* Bi4LaK5Te10 in No. 88: HSE06 calculated energy band gap 2.21 eV
* CsTlTe in Pnma: r²SCAN calculated energy band gap 1.69 eV
* ZnMgO2 in No. 59: HSE06 calculated energy band gap 4.31 eV; vs expt.: Mg0.5Zn0.5O (alloy): band gap = 4.5 eV (film)
* Mo3P (trimolybdenum phosphide) in No. 121: HSE06 calculated energy band gap 0.00 eV; vs expt.: band gap = 0 eV (a metal, no gap)
* olivine-type CaYGaO4 in Pnma: HSEsol calculated energy band gap 5.37 eV
* Nb9BiO25 in No. 82: r²SCAN calculated energy band gap 1.90 eV
* CdSc4Hf(AsO4)6 in Cm: evGW0 calculated energy band gap 6.88 eV
* SrZr2CN2 in R-3m: r²SCAN calculated energy band gap 0.00 eV
* LiP3H2 in Pna21: HSE06 calculated energy band gap 2.84 eV
* AlIn3Sb2As2 in No. 17: r2SCAN+rVV10 calculated energy band gap 0.60 eV
* Ni14Y21RbSi14Cl14 in No. 148: r2SCAN+rVV10 calculated energy band gap 0.00 eV
* TiVInC in P63mc: PBEsol calculated energy band gap 0.00 eV
* ZnAl2S4 (zinc thioaluminate) in No. 164: G0W0 with spin-orbit coupling calculated energy band gap 3.24 eV; vs expt.: ZnAl2S4 (layered hexagonal): band gap = 4.36 eV
* In4TeSe3 in No. 160: G0W0 with spin-orbit coupling calculated energy band gap 1.27 eV
* Cs2AsP2 in Fmmm: HSE06 calculated energy band gap 1.06 eV
* Cd4SeS3 in No. 121: HSE06 calculated energy band gap 1.93 eV
* Sn2Ba3As4 in No. 14: HSE06 calculated energy band gap 1.29 eV
* BeSrBa2O4 in No. 165: HSE06 calculated energy band gap 4.42 eV
* PdGe11O24 in No. 5: r2SCANh calculated energy band gap 3.25 eV
* CuNa3Se2 in No. 167: DD-r2SCANH with spin-orbit coupling calculated energy band gap 3.75 eV
* GaCuCl4 in No. 112: HSE06 calculated energy band gap 3.78 eV
* Ir3LaB2 in No. 191: r2SCAN+rVV10 calculated energy band gap 0.00 eV; vs expt.: band gap = 0 eV (CaCu5 type (hP6), a metal, no gap)
* Ba21OSe6S8F12 in No. 8: HSE06 calculated energy band gap 3.06 eV
* ThNa2I4Cl2 in No. 136: HSE06 calculated energy band gap 3.94 eV
* MgAl2N2 in R-3m: HSE06 calculated energy band gap 1.26 eV
* YBe2B13 in C2/m: HSE06 calculated energy band gap 0.00 eV
* Zn3MgTeS3 in No. 156: DD-RSH-CAM with spin-orbit coupling calculated energy band gap 1.73 eV
* CoMg4LiF12 in No. 18: r²SCAN calculated energy band gap 1.03 eV
* TbRbS2 in No. 166: HSE06 (remark: 4f levels left out) calculated energy band gap 3.21 eV
* PtMgLu2O6 in No. 14: TASK calculated energy band gap 2.94 eV
* BiCu2Na4Rb6Sb3 in No. 166: HSE06 calculated energy band gap 1.25 eV
* GaBiBa2O6 in No. 225, start: HSE06: GW (G₀W₀@HSE06) calculated energy band gap 0.90 eV